DFT results

* Ti3O5 [Cmcm], (001) surface, 5.0 Å film: r²SCAN calculated energy gap 1.20 eV; vs experiment: bulk Ti3O5 (C2/m): band gap 0.14 eV
* V2FeCoPd6Ni6 [I-42m, tetragonal]: rSCAN (remark: doubtful: it includes the strain energy of another functional's geometry) formation energy per atom -0.09 eV/atom